DFT results

Calculations on WPt (space group Pmma) (-1% biaxial strain in the (100) plane) with LDA yield an atomic volume of 14.6 Å3/atom. Calculations on Pt2NbSe4Te2 (space group C2/m) with PBEsol yield a theoretical energy gap of 0.00 eV. Calculations on ordered Hf0.5Zr0.5O2 (space group P2_1) (+3% equibiaxial strain in (010)) with PBEsol yield a strain energy of 25.32 meV/atom and an average in-plane stress (σxx + σyy)/2 (tensile > 0) of 11.51 GPa. With LDA, we obtain for Cd3Mg2STe4 (space group Cm) (remark: doubtful) a hole eff. mass (directional harmonic avg.) of 0.250 mₑ. Calculations on Sn2InAg (space group P-6m2) (under uniaxial strain of -3% in the [11-20] direction, other dimensions fixed) with PET-OMat-S (machine-learned potential) yield a strain energy of 4.054 meV/atom and a longitudinal stress in uniaxial tension (+) or compression (−) of -1.648 GPa. Calculations on AuSc2NaO4 (space group C2/m) (-0.8% uniaxial strain parallel to [100]) with PBE yield an atomic volume of 14.3 Å3/atom. Calculations on TiNbMoSi6 (space group P2) (-1.2% biaxial strain in the (001) plane) with PBEsol yield a unit-cell parameter a of 4.635 Å, a unit-cell edge length b of 6.415 Å, a c of 4.702 Å, a density of 5.520 g cm⁻³, an average nearest-neighbor distance of 2.505 Å and a minimum first-shell distance around Nb of 2.566 Å. With SCAN, we obtain for CdSb (space group P4/mmm) (remark: doubtful) a mean Fermi speed of 10.42 10⁵ m/s. With r²SCAN+D3(BJ), we obtain for MoWSe2Te2 (space group P-6m2) (+1% equibiaxial strain in (0001)) an atomic volume of 23.2 Å3/atom. Calculations on ZnSn2CuO4 (space group P4mm) (at a pressure of 2 GPa) with LDA yield a DOS near EF (about ±0.2 eV) of 0.205 states/eV per atom. With SCAN, we obtain for HfFe2BaO6 (space group R3) a theoretical Eg^dir of 1.737 eV. Calculations on KScSn2O6 (space group Amm2) with r2SCAN yield a density of 5.220 g cm⁻³, an average nearest-neighbor distance of 2.094 Å, a unit-cell parameter a of 8.048 Å, a unit-cell edge length b of 5.641 Å, a c of 5.851 Å and an average distance from the Sn site to its 4 nearest neighbors of 2.021 Å. Calculations on cubic perovskite CaNbO3 (space group Pm-3m) with PBEsol yield an atomic volume of 12.6 Å3/atom. With AM05, we obtain for Ni4Pd4PtFe3 (space group Pmm2) a total magnetic moment per atom of 1.13 μ_B/atom. With GFN1-xTB (tight binding), we obtain for MoWS3Se (space group P3m1) (remark: doubtful: it relaxed to a cell whose proportions differ from the given one's by over 8%) an atomic volume of 17.7 Å3/atom. Calculations on InAg3 (space group P-3m1) (+2.4% equibiaxial strain in (0001)) with PET-OMat-S (machine-learned potential) yield an atomic volume of 20.0 Å3/atom. When unstrained InAg3 (Pm-3m) is measured, the volume is 17.79 Å³/atom (diffraction). With rev-vdW-DF2, we obtain for AlCoGeN (space group P-6m2) (at 1.5 GPa) a DOS near EF (about ±0.2 eV) of 0.502 states/eV per atom. Calculations on MgSnO2 (space group P4mm) with PBE+D3(BJ) yield an atomic volume of 17.1 Å3/atom. With LDA (VWN), we obtain for GeBi3SbTe7 (space group P3m1) (at 1 GPa) a theoretical Eg^dir of 0.252 eV. With AM05, we obtain for NbLaBa2O6 (space group C2/m) (under biaxial strain of +1.5% in the (010) plane, other dimensions fixed) a theoretical energy gap of 3.01 eV. With r2SCAN, we obtain for PbSi5Ge4C2 (space group Cm) a minimum first-shell distance around Pb of 2.374 Å and a longest Pb–neighbour distance in the first coordination sphere of 2.648 Å. With PBEsol, we obtain for Sn2Au (space group I4/mmm) (-3.6% equibiaxial strain in (001)) an atomic volume of 22.3 Å3/atom. In experiments on unstrained Sn2Au (Pbca), the volume is 23.72 Å³/atom (diffraction). With r2SCAN, we obtain for Au3Cu5Sn8 (space group Pm) a theoretical energy gap of 0.00 eV. Calculations on ordered InSb0.25P0.75 (space group P-43m) (+1.5% equibiaxial strain in (001)) with GFN1-xTB (tight binding) yield a strain energy of 2.252 meV/atom and an average in-plane stress (σxx + σyy)/2 (tensile > 0) of 0.861 GPa. Calculations on SnPbMg2Li4 (space group R-3m) (-3% uniaxial strain parallel to [0001]) with MACE-MPA-0 (machine-learned potential) yield an atomic volume of 18.6 Å3/atom. With PBE, we obtain for La2FeAlO6 (space group P4/mmm) (remark: doubtful: the run may have ended in a false, metastable or unconverged electronic or spin state) a DOS near EF (about ±0.2 eV) of 0.494 states/eV per atom, a spin polarisation near the Fermi level of -39.25 % and a largest atomic spin magnetic moment of 2.109 μ_B. Calculations on TiHfPb2O6 (space group P4mm) with PBE yield a bulk elastic modulus of 100 GPa. Calculations on SrCaMn2O6 (space group P4/mmm) with r2SCAN (remark: not the ground state) yield a largest atomic spin magnetic moment of 2.704 μ_B. With r2SCAN, we obtain for zircon-type LuVO4 (space group I41/amd) (+4.5% uniaxial strain along [001], other dimensions held) a lowest Γ-point phonon frequency excluding acoustic modes (imaginary reported as negative) of 83.70 1/cm. Calculations on 10H-ZnS (space group P6_3mc) (at a pressure of 1.5 GPa) with PBEsol0 yield a theoretical Eg^dir of 3.889 eV. In experiments on ZnS (β, F-43m) at ambient pressure, the band gap is 3.6 eV (0 K). Calculations on Mo4SeTe7 (space group P3m1) with LDA yield a hole eff. mass (directional harmonic avg.) of 1.220 mₑ, a GH of 33.27 GPa, a Young's modulus E in the Hill approximation of 80.23 GPa, a stiffness matrix element C11 of 143.4 GPa and a stiffness matrix element C12 of 37.31 GPa. Calculations on Pd2Co2RuSi10 (space group I4mm) (at a pressure of 12 GPa) with revTPSS yield an atomic volume of 13.3 Å3/atom.